First-principles data

Na4TeO5 in P-1; r2SCAN; high-frequency dielectric constant ε∞: 2.86; min. optical phonon freq.: 44 cm^-1; frequency of the highest optical mode at the Γ point (LO–TO splitting included): 706 cm^-1; reciprocal effective permittivity for polarons (1/ε∞ − 1/ε0): 0.268
CaMgGeO4 in Pnma; HSE06; high-frequency dielectric constant ε∞: 2.86; lowest Γ-point optical vibrational wavenumber: 77 cm^-1; frequency of the highest optical mode at the Γ point (LO–TO splitting included): 844 cm^-1
Na4Ba3SrH12 in Pm; r2SCAN; high-frequency dielectric constant ε∞: 3.59; lowest Γ-point optical vibrational wavenumber: 56 cm^-1; frequency of the highest optical mode at the Γ point (LO–TO splitting included): 1055 cm^-1; average polar-mode frequency ⟨ω⟩: 226 cm^-1
β′-molybdic anhydride; r2SCAN; high-frequency dielectric constant ε∞: 5.60 [measured: MoO3 (Pnma): electronic permittivity 5.31]
TlGaSe2 in I4/mcm; r2SCAN; high-frequency dielectric constant ε∞: 8.51 [measured: TlGaSe2 (C2/c): electronic permittivity 7.84 (in the basal plane, 300 K, Wemple-DiDomenico fit to the visible and near-infrared index)]
lead monoselenide (PbSe) in Cmcm; r2SCAN; high-frequency dielectric constant ε∞: 14.26; lowest Γ-point optical vibrational wavenumber: -23 cm^-1; frequency of the highest optical mode at the Γ point (LO–TO splitting included): 170 cm^-1 [measured: PbSe (Fm-3m): electronic permittivity 25]
LiAgSn2Te3 in R3m; r2SCAN; high-frequency dielectric constant ε∞: 21.22
Tl2PdCl4 in P4/mmm; r2SCAN; high-frequency dielectric constant ε∞: 3.81
beta-diboron trioxide in Cmc2_1; r2SCAN; high-frequency dielectric constant ε∞: 2.90
wolframite-type scandium orthotantalate in P2/c; r2SCAN; high-frequency dielectric constant ε∞: 4.66; lowest Γ-point optical vibrational wavenumber: 116 cm^-1; frequency of the highest optical mode at the Γ point (LO–TO splitting included): 835 cm^-1; average polar-mode frequency ⟨ω⟩: 273 cm^-1
tetragonal LaOCl in P4/nmm; r2SCAN; high-frequency dielectric constant ε∞: 4.04; lowest Γ-point optical vibrational wavenumber: 115 cm^-1; frequency of the highest optical mode at the Γ point (LO–TO splitting included): 535 cm^-1; lowest principal static relative permittivity: 11.08
Be3ZnPo4 in R3m; r2SCAN; high-frequency dielectric constant ε∞: 9.00; lowest Γ-point optical vibrational wavenumber: 32 cm^-1; frequency of the highest optical mode at the Γ point (LO–TO splitting included): 458 cm^-1; reciprocal effective permittivity for polarons (1/ε∞ − 1/ε0): 0.0190
Ca2MgN2 in Cmc21; r2SCAN; high-frequency dielectric constant ε∞: 5.59
BiScMoO6 in Pca21; r2SCAN; high-frequency dielectric constant ε∞: 5.43; lowest Γ-point optical vibrational wavenumber: 49 cm^-1; frequency of the highest optical mode at the Γ point (LO–TO splitting included): 914 cm^-1; average polar-mode frequency ⟨ω⟩: 128 cm^-1
Tl2CdSiTe4 in I-42m; PBEsol; high-frequency dielectric constant ε∞: 13.97; lowest Γ-point optical vibrational wavenumber: 25 cm^-1; frequency of the highest optical mode at the Γ point (LO–TO splitting included): 334 cm^-1; average Tl BEC: 2.56 e; greatest of the three principal refractive indices: 3.75
tetragonal PbTiO3 in P4mm; r2SCAN; high-frequency dielectric constant ε∞: 5.94; lowest Γ-point optical vibrational wavenumber: 99 cm^-1; frequency of the highest optical mode at the Γ point (LO–TO splitting included): 860 cm^-1 [measured: electronic permittivity 7 (300 K)]
LiTlO2 in R-3m; r2SCAN; high-frequency dielectric constant ε∞: 5.03; min. optical phonon freq.: 14 cm^-1; frequency of the highest optical mode at the Γ point (LO–TO splitting included): 507 cm^-1; ν(Li) for oscillation in unison with its own images: 245 cm^-1
potassium tetracyanothallate(III) (KTl(CN)4) in Cmmm; r2SCAN; high-frequency dielectric constant ε∞: 2.22; lowest Γ-point optical vibrational wavenumber: 23 cm^-1; frequency of the highest optical mode at the Γ point (LO–TO splitting included): 2282 cm^-1
Tl2Ba3N4 in Pnna; r2SCAN; high-frequency dielectric constant ε∞: 7.86; lowest Γ-point optical vibrational wavenumber: 2 cm^-1; frequency of the highest optical mode at the Γ point (LO–TO splitting included): 489 cm^-1
BeBrCl in Cmc2_1; r2SCAN; high-frequency dielectric constant ε∞: 3.05
RbBr2 in C2/m; r2SCAN; high-frequency dielectric constant ε∞: 3.39
BaCaTi2O6 in Amm2; r2SCAN; high-frequency dielectric constant ε∞: 4.83; lowest Γ-point optical vibrational wavenumber: 93 cm^-1; frequency of the highest optical mode at the Γ point (LO–TO splitting included): 823 cm^-1; average polar-mode frequency ⟨ω⟩: 211 cm^-1
Ga6S7 in P-3m1; r2SCAN; high-frequency dielectric constant ε∞: 5.66; lowest Γ-point optical vibrational wavenumber: 7 cm^-1; frequency of the highest optical mode at the Γ point (LO–TO splitting included): 452 cm^-1
trirutile-type Al2TeO6; r2SCAN; high-frequency dielectric constant ε∞: 3.54; lowest Γ-point optical vibrational wavenumber: 154 cm^-1; frequency of the highest optical mode at the Γ point (LO–TO splitting included): 862 cm^-1; average polar-mode frequency ⟨ω⟩: 423 cm^-1
dithallium sulfide (Tl2S) in P31m; r2SCAN; high-frequency dielectric constant ε∞: 12.03
TlLuW2O8 in P-3m1; r2SCAN; high-frequency dielectric constant ε∞: 3.17
TaCN3 in R-3c; HSE06; high-frequency dielectric constant ε∞: 9.55; lowest Γ-point optical vibrational wavenumber: -171 cm^-1; frequency of the highest optical mode at the Γ point (LO–TO splitting included): 1408 cm^-1
Al2TeS4 in C2/m; r2SCAN; high-frequency dielectric constant ε∞: 6.38
Mg6SbAsN2 in Fm-3m; r2SCAN; high-frequency dielectric constant ε∞: 9.44; lowest Γ-point optical vibrational wavenumber: 46 cm^-1; frequency of the highest optical mode at the Γ point (LO–TO splitting included): 577 cm^-1; average polar-mode frequency ⟨ω⟩: 148 cm^-1
Mg2B24C in P-4n2; r2SCAN; high-frequency dielectric constant ε∞: 7.82; lowest Γ-point optical vibrational wavenumber: 140 cm^-1; frequency of the highest optical mode at the Γ point (LO–TO splitting included): 1121 cm^-1
CdThSe3 in Cmcm; r2SCAN; high-frequency dielectric constant ε∞: 8.93
scheelite-type hafnium germanate; r2SCAN; high-frequency dielectric constant ε∞: 4.34; lowest Γ-point optical vibrational wavenumber: 144 cm^-1; frequency of the highest optical mode at the Γ point (LO–TO splitting included): 830 cm^-1